crystal; space group; system; method; remark; result; experimental value
hafnium silicate; P21; -3% biaxial strain parallel to (001); PBEsol; -; "lattice constant a 7.685 Å; lattice constant b 7.712 Å; lattice constant c 7.915 Å; density 3.831 g/cm³; mean distance to the nearest neighbour 1.723 Å; shortest distance from Hf to its first shell of neighbours 1.919 Å"; unstrained HfSiO4 (hafnon, zircon type, I41/amd): density = 7 g/cm³
Cd3ZnS4; P-43m; -; PBE; -; calculated band gap 1.2 eV; -
Ba3Pb3V4S16; C2/m; -; PBEsol; -; formation energy -1.0 eV/atom; -
SrCaHfZrO6; F-43m; -; revTPSS; -; electron effective mass 0.49 m_e; -
wurtzite zinc selenide; -; +1.5% (0001) biaxial strain, out-of-plane dimension fixed; PBEsol; doubtful; "mean electronic relative permittivity 7.326; long-wavelength refractive index (mean over directions) 2.707"; unstrained ZnSe (F-43m): electronic permittivity = 5.7, refractive index = 2.4 (at 2500 nm)
TiNb5W2C4; Pm; +0.8% uniaxial strain along [001]; AM05; -; volume 13 Å³/atom; -
Hf2TiSe6; R-3; +1.2% uniaxial strain along [11-20]; PBE+D3(BJ); -; "energy relative to the unstrained cell 0.943 meV/atom; uniaxial stress, positive in tension 1.231 GPa"; -
octalithium plumbate; R-3; -; PBEsol; -; volume 9 Å³/atom; volume = 9.24 Å³/atom (diffraction)
MoNi2Sn; Fm-3m; +1.5% biaxial strain parallel to (001); MACE-MPA-0 (machine-learned potential); -; "energy relative to the unstrained cell -1.035 meV/atom; mean in-plane stress, positive in tension -0.377 GPa"; -
HfSnS2Se2; Pm; -; LAK; doubtful: it includes the strain energy of another functional's geometry; formation energy -1.0 eV/atom; -
Hg2SeTe; R3m; -; Stillinger-Weber (force field); without LO-TO splitting; highest zone-center phonon 206 cm-1; -
Th3Cd5; Cmcm; on the lattice of Th3Tl5; r2SCAN; -; "mean distance to the nearest neighbour 3.106 Å; mean distance from the Cd site to its first shell of neighbours 3.314 Å"; -
half-Heusler ScAuSn; F-43m; -; PET-MAD-S 1.6 (machine-learned potential); -; formation energy -0.8 eV/atom; -
Zr6GaSn; P-6m2; -; PBE; -; formation energy -0.3 eV/atom; -
lead(II) oxide; P4/nmm; in the SnO lattice; PBE+D3(BJ); -; lowest optical phonon at the zone centre (negative if imaginary) 94.47 cm⁻¹; -
Sr3CuFe2O6; P4/mmm; +1.6% biaxial strain parallel to (001); vdW-DF2; -; magnetic moment 0.6 μB/atom; -